Simulation summary

[GGA-PBE] tetragonal NbNO (I4₁md): calculated band-gap energy = 1.13 eV [observed: NbNO (P21/c): band gap 2.1 eV (film)]
[r²SCAN] hexagonal zirconium tungsten nitride (ZrWN₂) (P-6m2): density of electronic states g(E) within roughly 0.4 eV on either side of the Fermi level = 0.379 states/eV per atom
[GGA-PBEsol] trigonal MoWSi₂C₄ (P3m1), gallium on the silicon site (GaSi) (site 1 of 2), 1 of 8 replaced: density of electronic states g(E) within roughly 0.4 eV on either side of the Fermi level = 0.395 states/eV per atom
[PBE+D3(BJ)] monoclinic hafnium zirconium titanium selenide (HfZrTi₂Se₈) (P2/m), ultrathin sheet, 2-layer (remark: doubtful): density of electronic states g(E) within roughly 0.2 eV on either side of the Fermi level = 0.168 states/eV per atom
[GGA-PBE] Fe2SSe (P4mm), sheet, 1 layer: density of electronic states g(E) within roughly 0.2 eV on either side of the Fermi level = 0.621 states/eV per atom
[DFT-LDA] hexagonal diamond Sn (P6₃/mmc), substitutional arsenic (AsSn), 6.25% As-doped: lattice parameter a = 4.544 Å, c-axis length = 7.407 Å, average distance from the impurity site to the 4 nearest atoms = 2.720 Å, per-atom volume change ΔV/V0 = -1.778 %
[GGA-PBEsol] epsilon-SnAg₃, zinc on the silver site (ZnAg) (site 1 of 2), 16.7% Zn-doped: lattice parameter a = 4.760 Å, unit-cell parameter b = 5.888 Å, c-axis length = 5.144 Å, average distance from the impurity site to the 12 nearest atoms = 2.939 Å, per-atom volume change ΔV/V0 = -0.773 %
[r²SCAN] orthorhombic intermetallic PtNiAl₂ (Pmmm), (1 1 0) slab, 8.5 Å slab: vacuum work function = 4.87 eV
[PET-OMAD-S (machine-learned potential)] trigonal ordered Ga₀.₇₅Al₀.₂₅N (P3m1), (11-20) slab, 6.4 Å slab: γ_surf = 1.92 J/m^2
[r²SCAN] Ti3Cr2N5 (C2/m): mean nearest-neighbour (NN) distance of chromium for a coordination number of 6 = 2.082 Å
[r²SCAN] tetragonal SnHf₄GeSi₂O₁₆ (P-4m2) (remark: doubtful): hole eff. mass (directional harmonic avg.) = 3.040 m₀
[SCAN] orthorhombic lithium bismuth iodide (LiBiI₄) (Imma), (1 1 0) slab, 12.5 Å slab (remark: doubtful: it includes the strain energy of another functional's geometry): γ_surf = 0.13 J/m^2
[PET-OMat-S (machine-learned potential)] TlBS3 (P21/c), (010) surface, 11.8 Å film: γ_surf = 0.02 J/m^2
[HSE06@PBE] Ga2TeSe (P-6m2), neutral Te vacancy, 32-atom cell: calculated largest energy gap near the Fermi level = 0.587 eV, calculated occupied-unoccupied gap = 0.587 eV [observed: GaTe0.5Se0.5 (alloy, monoclinic, C2/m): band gap 1.8 eV (nanostructure, photoluminescence)]
[r2SCAN+rVV10] rhombohedral GeBiSbTe₄ (R3m): effective mass of electrons = 0.11 m₀
[GGA-PBEsol] trigonal titanium vanadium aluminum carbide (Ti₃VAl₂C₂) (P3m1), nitrogen on the carbon site (N_C) (next to 3 Ti and 3 V), 12.5% N-doped: density of electronic states g(E) within roughly 0.4 eV on either side of the Fermi level = 0.457 states/eV per atom